When In2S3 (R-3c, No. 167) is calculated with r²SCAN, the volume is 22.3 Å³ per atom. Experimentally, it has a volume of 21.83 Å³/atom (diffraction). We ran HSE06 on the (0 0 1) surface of rock-salt PbTe (Fm-3m, No. 225) (19.7-Å-thick slab) and found that its theoretical smallest direct gap is 1.542 eV. When bulk PbTe (rocksalt, Fm-3m) is measured, the smallest direct gap is 0.32 eV (300 K, direct). We ran rev-vdW-DF2 on an isolated sheet of 2H-WS2 (1-layer slab) and found that its electron affinity is 4.04 eV. Experiment gives WS2 (R3m) an electron affinity of 3.62 eV (film, 1 layer, inverse photoemission with UPS). We ran GGA-PBEsol on N substituting for O (site 2 of 7) in LaTa3O9 (C2/m) (1 in 18) and found that its substitution energy is 5.38 eV.